Compound  Symmetry  Theory  Volume [Å³/atom]  experimental value
Pd2B  C2/m  r2SCAN+rVV10  11.9  Pd2B (Pnnm): volume 12.47 Å³/atom (diffraction)
ordered Zn0.25Cd0.75Te  I-42m, no. 121  r2SCAN  33.4  -